Compound & Symmetry & Theory & Remark & Result & experiment \\
\hline
Al$_{4}$SbAs$_{3}$ & P$\bar{4}$3m, cubic & PW91 & - & G$_{VRH}$ 36.74 GPa; E$_{VRH}$ 92.14 GPa; C11 96.58 GPa; C12 45.41 GPa; C44 46.81 GPa & - \\
CuAlSSe & R3m, rhombohedral & PBE & - & G$_{VRH}$ 22.06 GPa; E$_{VRH}$ 54.70 GPa; C11 125.6 GPa; C12 55.75 GPa; C13 12.33 GPa; C33 23.09 GPa & - \\
ZnTiCl6 & R-3 & PET-MAD-S 1.6 (machine-learned potential) & - & G$_{VRH}$ 21.48 GPa; E$_{VRH}$ 52.92 GPa; C11 54.49 GPa; C12 12.63 GPa; C13 22.10 GPa; C33 84.01 GPa & - \\
Mg$_{6}$AuPd & P4/mmm, tetragonal & EAM (force field) & - & G$_{VRH}$ 22.29 GPa; E$_{VRH}$ 58.99 GPa; C11 69.88 GPa; C12 48.46 GPa; C13 48.48 GPa; C33 69.50 GPa & - \\
InGaAlSb3 & P3m1 & MACE-MPA-0+D3(BJ) (machine-learned potential) & - & G$_{VRH}$ 21.99 GPa; E$_{VRH}$ 57.77 GPa; C11 87.10 GPa; C12 35.86 GPa; C13 30.51 GPa; C33 96.79 GPa & - \\
Al & Fm-3m & EAM (force field) & - & G$_{VRH}$ 25.63 GPa; E$_{VRH}$ 69.01 GPa; C11 104.6 GPa; C12 59.94 GPa; C44 28.12 GPa & shear modulus = 26 GPa (fcc), Young's modulus = 70 GPa (bulk), C11 = 106.75 GPa (single crystal, 298 K), C12 = 61.3 GPa (cubic, single crystal, 298 K), C44 = 28 GPa (fcc, single crystal, 300 K, literature measurements) \\
Hf$_{3}$W$_{2}$N$_{5}$ & R$\bar{3}$m, rhombohedral & MACE-MPA-0 (machine-learned potential) & - & G$_{VRH}$ 95.04 GPa; E$_{VRH}$ 256.5 GPa; C11 435.2 GPa; C12 236.3 GPa; C13 219.2 GPa; C33 351.6 GPa & - \\
ordered In$_{0.5}$Ga$_{0.5}$AlSe$_3$ & Cm, no. 8 & MACE-MPA-0 (machine-learned potential) & - & G$_{VRH}$ 15.15 GPa; E$_{VRH}$ 37.15 GPa; Poisson's ratio from the Hill-averaged bulk and shear moduli 0.226; polycrystalline longitudinal elastic wave velocity v$_{l}$ 3.253 km s⁻¹; speed of sound (shear waves, polycrystal) 1.936 km s⁻¹; Debye temperature (elastic) 207.1 K & - \\
MgCd$_{2}$ZnO$_{4}$ & Cm, monoclinic & MACE-MPA-0+D3(BJ) (machine-learned potential) & - & G$_{VRH}$ 25.94 GPa; E$_{VRH}$ 71.80 GPa & - \\
Ga2Te5 & I4/m & RPBE & - & G$_{VRH}$ 14.05 GPa; E$_{VRH}$ 32.03 GPa; C11 31.18 GPa; C12 -4.05 GPa; C13 10.76 GPa & - \\
Ti$_{3}$TaNb$_{4}$Ru$_{8}$ & P4mm, tetragonal & PET-OMat-S (machine-learned potential) & - & G$_{VRH}$ 76.54 GPa; E$_{VRH}$ 205.4 GPa; C11 338.2 GPa; C12 142.0 GPa; C13 172.2 GPa; C33 296.4 GPa & - \\
SrFeCO$_{2}$ & P4/mmm, tetragonal & CHGNet 0.3.0 (machine-learned potential) & - & G$_{VRH}$ 50.39 GPa; E$_{VRH}$ 127.2 GPa; C11 156.2 GPa; C12 50.25 GPa; C13 44.83 GPa; C33 218.5 GPa & - \\
In$_{8}$Te$_{2}$Se$_{3}$S$_{3}$ & Pm, monoclinic & PET-MAD-S 1.6+D3(BJ) (machine-learned potential) & - & G$_{VRH}$ 14.39 GPa; E$_{VRH}$ 36.71 GPa; Poisson's ratio from the Hill-averaged bulk and shear moduli 0.276 & - \\
FeNiCdZn & Pmm2, orthorhombic & MACE-MPA-0 (machine-learned potential) & - & G$_{VRH}$ 33.97 GPa; E$_{VRH}$ 91.91 GPa; Poisson's ratio from the Hill-averaged bulk and shear moduli 0.353; polycrystalline longitudinal elastic wave velocity v$_{l}$ 4.225 km s⁻¹; speed of sound (shear waves, polycrystal) 2.016 km s⁻¹; Debye temperature (elastic) 276.7 K & - \\
InGaN$_{2}$ & P$\bar{4}$m2, tetragonal & PET-MAD-S 1.6 (machine-learned potential) & - & G$_{VRH}$ 77.56 GPa; E$_{VRH}$ 200.4 GPa; C11 290.9 GPa; C12 57.67 GPa; C13 131.2 GPa; C33 224.7 GPa & - \\
ScAlO3 & R32 & SevenNet-l3i5+D3(BJ) (machine-learned potential) & - & G$_{VRH}$ 100.0 GPa; E$_{VRH}$ 258.0 GPa; C11 366.3 GPa; C12 161.6 GPa; C13 125.0 GPa; C33 300.4 GPa & ScAlO3 (perovskite, Pnma): shear modulus = 140 GPa (isotropic aggregate value) \\
cubic SrTiO3 & Pm-3m & MACE-MPA-0 (machine-learned potential) & - & G$_{VRH}$ 108.3 GPa; E$_{VRH}$ 269.0 GPa; C11 313.9 GPa; C12 103.9 GPa; C44 110.5 GPa; Poisson's ratio from the Hill-averaged bulk and shear moduli 0.242 & shear modulus = 116.8 GPa, Young's modulus = 285 GPa, C11 = 316 GPa (cubic, single crystal, 298 K, adiabatic), C12 = 100.64 GPa (cubic, single crystal, 298 K), C44 = 121.5 GPa (single crystal, 300 K), Poisson's ratio = 0.23 \\
YSc$_{2}$In$_{2}$N$_{5}$ & P$\bar{1}$, triclinic & PBEsol & - & G$_{VRH}$ 109.6 GPa; E$_{VRH}$ 274.8 GPa; frequency of the highest optical mode at Γ in the computed cell 604.7 1/cm; energy relative to the C2/m ordering 9.975 meV atom⁻¹; Poisson's ratio from the Hill-averaged bulk and shear moduli 0.254; polycrystalline longitudinal elastic wave velocity v$_{l}$ 7.190 km s⁻¹ & - \\
ScRu$_{3}$C & Pm$\bar{3}$m, cubic & PET-OMat-S (machine-learned potential) & - & G$_{VRH}$ 145.4 GPa; E$_{VRH}$ 360.5 GPa; C11 466.2 GPa; C12 113.2 GPa; C44 127.7 GPa; Poisson's ratio from the Hill-averaged bulk and shear moduli 0.240 & - \\
AlSb & F-43m & PET-OMat-S (machine-learned potential) & - & G$_{VRH}$ 28.23 GPa; E$_{VRH}$ 71.11 GPa; C11 75.04 GPa; C12 36.37 GPa; C44 36.38 GPa & shear modulus = 31.9 GPa, Young's modulus = 79.4 GPa (zincblende, isotropic polycrystal average), C11 = 89.39 GPa (sphalerite, 300 K, ultrasonic wave propagation), C12 = 43.41 GPa (single crystal, 298 K), C44 = 41.6 GPa (cubic ZnS structure) \\
CoNi$_{3}$Ge$_{2}$Si$_{2}$ & Pmm2, orthorhombic & PET-OMat-S (machine-learned potential) & doubtful & G$_{VRH}$ 49.00 GPa; E$_{VRH}$ 133.3 GPa; Poisson's ratio from the Hill-averaged bulk and shear moduli 0.360; polycrystalline longitudinal elastic wave velocity v$_{l}$ 5.520 km s⁻¹; speed of sound (shear waves, polycrystal) 2.583 km s⁻¹; Debye temperature (elastic) 374.7 K & - \\
GeSi5 & P3m1 & GFN1-xTB (tight binding) & - & G$_{VRH}$ 44.38 GPa; E$_{VRH}$ 113.0 GPa; C11 149.2 GPa; C12 53.85 GPa; C13 46.14 GPa; C33 156.5 GPa & - \\
Mn$_{2}$SeTe & P$\bar{6}$m2, hexagonal & SevenNet-l3i5 (machine-learned potential) & - & G$_{VRH}$ 24.26 GPa; E$_{VRH}$ 63.43 GPa & - \\
zinc-blende MgO & - & r2SCAN & - & G$_{VRH}$ 51.36 GPa; E$_{VRH}$ 136.1 GPa; C11 159.2 GPa; C12 114.5 GPa; C44 88.73 GPa & MgO (Fm-3m): shear modulus = 130 GPa, Young's modulus = 300 GPa (298 K) \\